First-principles data

Formula & Symmetry & Case & Method & Remark & Result & measured \\
\hline
bcc molybdenum & - & - & LAK & - & DOS near E_F (about ±0.2 eV) 0.543 states/eV per atom; average Fermi velocity 8.118 10⁵ m/s & - \\
α-tungsten monoboride & I4₁/amd & -0.5% equibiaxial strain in (110) & r²SCAN & - & DOS near E_F (about ±0.2 eV) 0.276 states/eV per atom; strain energy 1.290 meV per atom; ⟨σ_∥⟩ (tension positive) -3.954 GPa & - \\
La4Co2ZnCd2 & Pm & +3% biaxial strain in the (001) plane, other dimensions held & WC & - & DOS near E_F (about ±0.2 eV) 0.899 states/eV per atom & - \\
TiRh2Al5 & Cm & - & mBEEF & - & DOS near E_F (about ±0.2 eV) 0.478 states/eV per atom & - \\
In2 Mg3 Si3 & Immm & - & rSCAN & - & DOS near E_F (about ±0.2 eV) 0.347 states/eV per atom & - \\
Pd4 Pt3 Sn1 & C2/m & - & optPBE-vdW & - & DOS near E_F (about ±0.2 eV) 1.050 states/eV per atom & - \\
Al5 As1 N4 & R3̄m & - & PBEsol & - & DOS near E_F (about ±0.2 eV) 0.103 states/eV per atom & - \\
1T-tungsten diselenide & - & - & vdW-DF-C09 & - & DOS near E_F (about ±0.2 eV) 0.395 states/eV per atom; average Fermi velocity 4.145 10⁵ m/s & - \\
Au2 Ga1 Zn1 & P6₃/mmc & pressure: 2.5 GPa & vdW-DF3-opt2 & - & DOS near E_F (about ±0.2 eV) 0.196 states/eV per atom & - \\
U3Si2B2 & I4/mmm & - & PBEsol & - & DOS near E_F (about ±0.2 eV) 1.628 states/eV per atom; spin polarization near the Fermi level 8.73 %; highest spin magnetic moment among all atomic sites 0.581 Bohr magnetons & - \\
ordered Ta₀.₅Nb₀.₅Au₄ & P4/m & - & r²SCAN & - & DOS near E_F (about ±0.2 eV) 0.748 states/eV per atom & - \\
BaPb5 & P6/mmm & - & HSE06 & - & DOS near E_F (about ±0.2 eV) 0.392 states/eV per atom & - \\
sodium zinc antimonide (NaZnSb) & P4/nmm & - & rSCAN & - & DOS near E_F (about ±0.2 eV) 0.085 states/eV per atom & - \\
Ag2 Co1 Sn4 & C2/m & - & optB88-vdW & - & DOS near E_F (about ±0.2 eV) 0.375 states/eV per atom & - \\
Pt5Sn2 & P4/mmm & +2% uniaxial strain along [110], other dimensions held & rev-vdW-DF2 & - & DOS near E_F (about ±0.2 eV) 0.216 states/eV per atom & - \\
Ca2FeTaO6 & P4/mmm & - & mBEEF & - & DOS near E_F (about ±0.2 eV) 0.125 states/eV per atom; spin polarization near the Fermi level -64.16 % & - \\
Br6 In2 W1 & Fm3̄m & - & SCAN & - & DOS near E_F (about ±0.2 eV) 1.101 states/eV per atom & - \\
Ag1 Rh5 & Cmmm & - & HSE06 & - & DOS near E_F (about ±0.2 eV) 1.034 states/eV per atom & - \\
MnPt2Al & Cmmm & - & WC & not the ground state & DOS near E_F (about ±0.2 eV) 0.386 states/eV per atom; average Fermi velocity 4.956 10⁵ m/s; spin polarization near the Fermi level -9.80 %; highest spin magnetic moment among all atomic sites 3.683 Bohr magnetons & - \\
Co1 Nb2 Sb1 & P2₁/m & - & PBEsol+SOC & - & DOS near E_F (about ±0.2 eV) 0.829 states/eV per atom; highest spin magnetic moment among all atomic sites 0.614 Bohr magnetons; maximum on-site orbital magnetic moment (absolute value) 0.039 Bohr magnetons & - \\
Zr4C2AsSe & P-6m2 & - & optB86b-vdW & - & DOS near E_F (about ±0.2 eV) 0.397 states/eV per atom & - \\
MnZn2InN & P4/mmm & - & r²SCAN & - & DOS near E_F (about ±0.2 eV) 0.368 states/eV per atom; spin polarization near the Fermi level 5.24 %; highest spin magnetic moment among all atomic sites 3.817 Bohr magnetons & - \\
C2 Mo1 V2 & Cmc2₁ & - & LDA & - & DOS near E_F (about ±0.2 eV) 0.570 states/eV per atom & - \\
Ag6CdGa & P4/mmm & on the lattice of Ag6ZnGa & r²SCAN & - & DOS near E_F (about ±0.2 eV) 0.293 states/eV per atom & - \\
Se3 Ti2 & R3̄m & under uniaxial strain of +2% in the [112̄0] direction, other dimensions fixed & GFN1-xTB (tight binding) & - & DOS near E_F (about ±0.2 eV) 4.774 states/eV per atom; strain energy 2.684 meV per atom; longitudinal stress in uniaxial tension (+) or compression (−) 1.964 GPa & - \\
Al1 F6 K2 & P3̄m1 & pressure: 15 GPa & LAK & - & DOS near E_F (about ±0.2 eV) 1.214 states/eV per atom & - \\
V4AlSn & I422 & - & LDA & - & DOS near E_F (about ±0.2 eV) 0.994 states/eV per atom & - \\
As2 Cr1 Mn1 & Pmn2₁ & +1% equibiaxial strain in (100) & r²SCAN & - & DOS near E_F (about ±0.2 eV) 0.609 states/eV per atom; spin polarization near the Fermi level -18.43 %; highest spin magnetic moment among all atomic sites 2.631 Bohr magnetons & - \\
B3 Ga2 N1 P4 & R3m & - & HSE06 & - & DOS near E_F (about ±0.2 eV) 0.024 states/eV per atom & - \\
Gd3 In3 Si1 & Imm2 & - & PBEsol & doubtful: the average over energy may be far from the value at the Fermi level itself, and can even change the other way & DOS near E_F (about ±0.2 eV) 0.720 states/eV per atom & - \\
manganese ditelluride (MnTe₂) & R3̄m & -0.8% equibiaxial strain in (0001) & rev-vdW-DF2 & - & DOS near E_F (about ±0.2 eV) 0.719 states/eV per atom; spin polarization near the Fermi level -20.11 %; highest spin magnetic moment among all atomic sites 2.871 Bohr magnetons; strain energy 0.622 meV per atom; ⟨σ_∥⟩ (tension positive) -0.453 GPa & unstrained MnTe2 (Pa-3): ordered moment 4.28 μB (for Mn, at 4 K) \\
Bi2 Ga1 Hf3 Zr3 & P6̄2m & (112̄0) in-plane biaxial strain of +4.5%, no out-of-plane cell relaxation & MGGAC & - & DOS near E_F (about ±0.2 eV) 0.276 states/eV per atom & - \\